[evGW0@r²SCAN] rhombohedral RbIO3 (R3m): theoretical band gap = 5.11 eV; vs experimental value: band gap 4.0 eV (powder)